Experimentally, SiC (3C (zinc blende), F-43m) at ambient pressure has a highest zone-centre phonon of 797.5 cm⁻¹ (292 K, FTIR reflectance). Tersoff (force field) predicts that zinc-blende SiC (at 10 GPa) (remark: without LO-TO splitting) has a highest Γ-point phonon frequency of 1040 cm-1. SevenNet-0 (machine-learned potential) gives LiISe₃ (P6₃) (remark: without LO-TO splitting) a highest Γ-point phonon frequency of 486 cm-1.